Calculated properties

We ran PBEsol on ordered InP₀.₈Sb₀.₂ [Imm2, #44] and found that its volume is 27.0 Å³ per atom.
When AlSb [F-43m] is calculated with AM05, the volume is 29.3 Å³ per atom. When AlSb (F-43m) is measured, the volume is 28.86 Å³/atom (diffraction).